| Crystal | Symmetry | System | experiment | Functional | Remark | Computed energy gap [eV] |
|---|---|---|---|---|---|---|
| V4 W1 | No. 2 | - | - | HSE06 | - | 0.00 |
| Na1 Rb1 Sb2 Zn2 | No. 164 | - | - | r²SCAN+D4 | - | 0.99 |
| Al1 Cs2 Sc1 Te4 | No. 5 | (001) in-plane biaxial strain of +2% | - | rSCAN | - | 2.27 |
| C54-TiSi$_2$ | - | - | band gap 0 eV (a metal, no gap) | optB86b-vdW | - | 0.00 |
| Cd1 S1 Se1 Zn1 | No. 8 | under 1 GPa pressure | Cd0.5Zn0.5S0.5Se0.5 (wurtzite, P63mc): band gap 2.43 eV (film, 300 K, optical transmission) | GW (G0W0@HSE06) | - | 2.60 |
| AlGaTe3 | Cc | +2% biaxial strain in the (100) plane | - | HSE06 | - | 1.23 |
| scheelite LuVO$_4$ | - | (110) in-plane biaxial strain of -1.2% | unstrained LuVO4 (I41/amd): band gap 3.79 eV (normal-incidence reflectance maximum) | HSE06 | - | 4.10 |
| Br1 F3 Li2 Pd1 | No. 38 | - | - | HSE06 | doubtful: a missing or small moment may come from starting with too little spin, or none | 0.00 |
| orthorhombic KNbO$_3$ | - | (001) in-plane biaxial strain of +1.2% | - | DD-RSH-CAM | - | 4.40 |
| Al1 Ru1 | No. 10 | - | Al1 Ru1 (Pm-3m): band gap 0 eV (metallic, no gap) | PBEsol+DMFT | - | 0.00 |
| TiMnAlGa | I4/mmm | - | - | HSE06 | - | 0.00 |
| Ge2 La1 N1 Ru2 | No. 69 | - | - | HISS+SOC | - | 0.00 |
| Ag1 Cs1 F6 Pb1 | No. 149 | - | - | PBEsol | - | 1.08 |
| WNi2Pt2 | C2/m | - | - | LDA | - | 0.00 |
| Ba2 La1 Nb1 O6 | No. 12 | - | - | HSE06 | - | 4.62 |
| Co1 Cu1 W2 | No. 25 | in the W$_2$CoPt lattice | - | PBEsol | - | 0.00 |